How well do first-principles methods describe dehydrated dioptase (CuSiO3)?

Band gap. Measurements give 3.52 eV (dehydrated dioptase, powder, 300 K, UV-VIS reflectance). Calculations give 2.61 eV with r2SCAN+U, 2.62 eV with r2SCAN+U+rVV10, 4.31 eV with DFT-HSE06 and 1.84 eV with DFT-r2SCAN.

Volume. In the lab it is 15.50 Å³/atom (diffraction). Calculations give 15.49 Å³/atom with r2SCAN+U+rVV10, 15.56 Å³/atom with DFT-r2SCAN and 15.61 Å³/atom with r2SCAN+U.